When LaFeRuO6 in No. 11 is calculated with r2SCAN+U, the volume per atom is 12.8 Å³ per atom. We ran PBE on HfMo4Si3 in No. 12 and found that its volume per atom is 15.1 Å³ per atom. When K3TaS4 in No. 36 is calculated with PBE, the volume per atom is 30.6 Å³ per atom. When K3TaS4 (Pnma) is measured, the volume is 29.71 Å³/atom (293 K, diffraction). We ran r2SCAN+rVV10 on FeO in P4/nmm and found that its volume per atom is 9.5 Å³ per atom. In experiments on FeO (R-3m), the volume is 10.04 Å³/atom (12 K, diffraction). We ran r2SCAN+rVV10 on ThHfTe4 in No. 10 and found that its volume per atom is 35.2 Å³ per atom. When L12 CrNi3 in No. 221 is calculated with r2SCAN, the volume per atom is 11.0 Å³ per atom. When ThHfN2 in No. 62 is calculated with r2SCAN, the volume per atom is 14.5 Å³ per atom. When BaZnGeO4 in P63 is calculated with HSE06, the volume per atom is 16.0 Å³ per atom. We ran r2SCAN+rVV10 on Te2I (ditellurium iodide) in No. 123 and found that its volume per atom is 33.5 Å³ per atom. In the lab, Te2I (Pnma) shows a volume of 35.98 Å³/atom (diffraction). We ran r2SCAN+rVV10 on NdInTe2 in No. 166 and found that its volume per atom is 35.0 Å³ per atom. When UHf2Mo2 in No. 166 is calculated with PBE, the volume per atom is 19.5 Å³ per atom. We ran r2SCAN+rVV10 on Ag2SnTe3 in No. 9 and found that its volume per atom is 32.8 Å³ per atom.